DFT results

Calculations on the aluminum sulfide Al3S2 (R32) with SCAN (remark: doubtful: it includes the strain energy of another functional's geometry) yield a heat of formation of -0.21 eV atom⁻¹. Calculations on Hg4SeS3 (P-43m) with PBEsol yield a cell volume per atom of 26.4 Å^3/atom. Calculations on cubic cadmium telluride ((110) plane strained biaxially by -1.5%) with PBEsol yield a CBM effective mass of 0.06 mₑ. When unstrained CdTe (F-43m) is measured, the electron mass is 0.11 m_e (298 K). Calculations on the niobium antimonide Nb3Sb (Pm-3n) (at p = 6 GPa) with PBEsol (remark: doubtful) yield a bulk resistivity at room temperature of 53.9 μΩ cm. As measured, Nb3Sb (Pm-3n) at ambient pressure has a resistivity of 70 μΩ cm (single crystal, 295 K, spot-welded leads). Calculations on CaMg2Sb2 (P-3m1) with mBJ yield a CBM effective mass of 0.34 mₑ. With HSE06, we obtain for Al2PAs (P3m1) (-1.2% biaxial strain in the (11-20) plane) a computed lowest direct bandgap of 2.618 eV. With r2SCAN, we obtain for the calcium tin antimonide CaSn2Sb2 (P-3m1) a heat of formation of -0.24 eV atom⁻¹. With PET-OMAD-S (machine-learned potential), we obtain for CsCl-type LaIn (Pm-3m) an elastic tensor component C11 of 37.71 GPa, an elastic tensor component C12 of 56.83 GPa and an elastic tensor component C44 of 28.60 GPa.